First-principles data

InAgGeS₄ (I-4, #82) by r2SCAN+rVV10 -> computed band gap 1.91 eV
Mg(IO3)2 (P-3) by HSE06+D3 -> computed band gap 4.87 eV
CaGeOTeS (P2₁2₁2₁, #19) by HSE06+D3 -> computed band gap 2.92 eV
LuB₃O₆ (P6₃, #173) by PBE -> computed band gap 5.62 eV
Ga₂ReGe (P4₂nm, #102) by PBE -> computed band gap 0.00 eV
SrMgBF₇ (P2₁/m, #11) by r2SCAN+rVV10 -> computed band gap 8.32 eV
M'-LuTaO4 (P2/c) by r2SCANh -> computed band gap 5.56 eV
cotunnite PbCl2 (Pnma) by PBE -> computed band gap 3.75 eV [measured: band gap 4.86 eV (orthorhombic, 5 K, from n=1 and n=2 excitons, assumed hydrogenic, exciton series)]
Li2AgNbO4 (Cmcm) by r2SCAN -> computed band gap 2.45 eV
LiTlCd2O4 (Cm) by r2SCAN -> computed band gap 0.49 eV
InCsSe₂ (I-42d, #122) by r2SCANh -> computed band gap 2.40 eV [measured: InCsSe2 (phase not stated): band gap 2.81 eV]
LiKS₂O₇ (C2, #5) by r2SCAN -> computed band gap 6.23 eV
Al₃Li₂Cs₂Cl₁₃ (P1, #1) by HSE06 -> computed band gap 6.49 eV
BiLa₃Se₃ (Pm-3m, #221) by HSE06 -> computed band gap 0.85 eV
Ta₂LaBaN₅ (P4/mmm, #123) by r2SCAN -> computed band gap 0.00 eV
TiIrSi (Pnma) by PBE -> computed band gap 0.00 eV
IrLuF₆ (R-3, #148) by HSE06 -> computed band gap 4.57 eV
LiBaF3 (Pm-3m), start: r²SCAN by GW (G0W0 from r2SCAN) -> computed band gap 10.88 eV [measured: optical gap 10.08 eV (single crystal, VUV absorption edge)]
MnI₂ (manganese(II) iodide) (R-3m, #166) by r2SCAN+rVV10 -> computed band gap 2.44 eV [measured: MnI2 (P-3m1): band gap 4.4 eV (film, 1 layer, scanning tunnelling microscopy and spectroscopy)]
AuCsTe₂ (Cmcm, #63) by HSE06 -> computed band gap 1.33 eV
BaB₂O₃F₂ (P2₁, #4) by HSE06 -> computed band gap 8.77 eV
HfBrCl (P2₁/m, #11) by r2SCAN+rVV10 -> computed band gap 0.69 eV
AlSc₃O₆ (Pna2₁, #33) by HSE06 -> computed band gap 6.07 eV
Sn₂P₂S₆ (tin thiohypodiphosphate) (Pc, #7) by HSE06 -> computed band gap 3.03 eV
Os₇Si (P-6m2, #187) by r2SCAN -> computed band gap 0.00 eV
AuRbBrCl₂ (I4/mmm, #139) by HSEsol -> computed band gap 1.43 eV
half-Heusler ScAuSn (F-43m) by r2SCAN+rVV10 -> computed band gap 0.22 eV
NiP2O6 (C2) by PBE -> computed band gap 0.54 eV
AgNa₃S₂ (Ibam, #72) by HSE06 -> computed band gap 3.29 eV
AuCs₂IF₈ (Immm, #71) by HSE06 -> computed band gap 3.32 eV
AlNaRb₂P₂ (Ibam, #72) by HSE06 -> computed band gap 2.18 eV
PbKP (P6₃mc, #186) by HSE06 -> computed band gap 0.94 eV